DFT results

formula; space group; experiment; theory; result
A15 V₃Si; -; bulk modulus = 176 GPa (300 K); PBE; bulk modulus 196 GPa
cubic CuAgRb₂Cl₆; Fm-3m, cubic; -; r2SCAN+rVV10; net magnetic moment 0.00 μB per atom
Na2Cu2ZnTe3; P63mc; -; r2SCAN; formation energy -0.57 eV per atom
rhombohedral FeMnO₂; R-3m, rhombohedral; -; r2SCAN; "density 5.74 g/cm³; energy above competing phases 159 meV/atom; cohesive energy 4.93 eV/atom"
orthorhombic AuK₂Sb; Cmcm, orthorhombic; -; HSEsol; "calculated least direct gap 1.50 eV; density 4.98 g/cm³; energy above competing phases -40 meV/atom"
orthorhombic ZnSr₂As₂; Ibam, orthorhombic; -; r2SCAN; calculated band gap 0.85 eV
monoclinic VCrCl₂F₄; C2/c, monoclinic; -; r2SCAN+U; volume 19.3 Å³ per atom
FeO; P42/mmc; -; r2SCAN+rVV10; net magnetic moment 0.00 μB per atom
tetragonal MoV₅Si₂; P-4m2, tetragonal; -; PBE; "density 6.36 g/cm³; energy above competing phases -3 meV/atom; cohesive energy 5.77 eV/atom; states at Fermi level 1.42 per eV per atom"
rhombohedral Zn₃Na₂KSb₃; R32, rhombohedral; -; HSEsol; volume 28.4 Å³ per atom
orthorhombic BeVSi; Pnma, orthorhombic; -; r2SCAN; volume 11.0 Å³ per atom
hexagonal Rh₃CeB₂; P6/mmm, hexagonal; volume = 13.46 Å³/atom (diffraction); PBE; volume 13.4 Å³ per atom
orthorhombic VBaN₂Br; C222₁, orthorhombic; -; r2SCAN+rVV10; "density 4.99 g/cm³; cohesive energy 5.18 eV/atom"
triclinic Cu₄Pt₅As; P-1, triclinic; -; r2SCAN; volume 14.1 Å³ per atom
tetragonal Pt₂SeI₂; I-4m2, tetragonal; -; optB86b-vdW; volume 28.1 Å³ per atom
tetragonal CrPdNaF₆; P4₂nm, tetragonal; -; r2SCAN+U; calculated least direct gap 1.84 eV